crystal & symmetry & system & theory & remark & result & lab value \\
\hline
CaCu2GeSe4 & I-42m & - & r²SCAN+rVV10+SOC & - & mean electron effective mass 0.17 m_e & - \\
Ag3AuCu2Ga4 & Amm2 & - & BEEF-vdW & doubtful: it includes the strain energy of another functional's geometry & energy of mixing from Ag2CuGa2 and Au2CuGa2 in the I4mm structure -6.332 meV/atom & - \\
Ta4GaTe2Se2S4 & Imm2 & - & optB88-vdW & doubtful: the cell and its end members may not have kept one structure & energy of mixing from Ta4GaTe4S4 and Ta4GaSe4S4 in the F-43m structure 5.590 meV/atom & - \\
Ca5Ga3 & Fmmm & - & PBEsol & doubtful: the average over energy may be far from the value at the Fermi level itself, and can even change the other way & density of states within about 0.4 eV of the Fermi level 0.867 states/eV per atom & - \\
RbLiTeCl6 & P312 & (11-20) facet, 6.6-Å-thick slab & PBEsol & - & surface energy 0.22 J/m2 & - \\
Hf5Ga & Cmmm & lead at the gallium position (PbGa), 1/6 substitution & optB88-vdW & doubtful: it includes the strain energy of another functional's geometry & substitution energy 0.86 eV & - \\
corundum-type V2O3 & R-3c & (11-20) surface, 9.5 Å film & HISS & doubtful & theoretical band gap 1.82 eV & bulk V2O3 (monoclinic, antiferromagnetic insulator, C2/c): band gap 0.75 eV (single crystal, optical conductivity) \\
HfNbN2 & Pbcm & - & r²SCAN & - & formation energy -1.57 eV/atom & - \\